DFT results

DFT (r2SCAN) gives trigonal MoPt2Au2 [#164] (+2% strain applied along the [1-100] axis) (remark: without LO-TO splitting) a top zone-centre optical mode of 230 cm^-1.

r2SCAN-L predicts that Zr3Cu [P4/mmm] has an electronic density of states near the Fermi level (within about 0.2 eV) of 0.865 states/eV per atom.

As measured, PtO (P42/mmc) has a volume of 12.34 Å³/atom (diffraction). DFT (r2SCAN) gives tetragonal platinum monoxide a volume per atom of 13 Å³/atom.

hybrid DFT (HSE06) gives tetragonal ZrCdIn2 [#123] (remark: doubtful) a Fermi velocity averaged over the Fermi surface of 8.416 10⁵ m/s.

Experimentally, VNi2 (Immm) has a volume of 11.57 Å³/atom (diffraction). DFT (LDA) gives Pt2Mo-type VNi2 a volume per atom of 11 Å³/atom.

mBJ gives orthorhombic MgZn3S2Te2 [#38] (remark: doubtful) a m_h* (harmonic average over directions) of 0.433 m_e.

hybrid DFT (HSE06) gives Sn5Te [C2/m] a computed E_gap of 0.0 eV.

hybrid DFT (HSE06) predicts that tetragonal Mg4CuAg [#123] has a computed E_gap of 0.0 eV.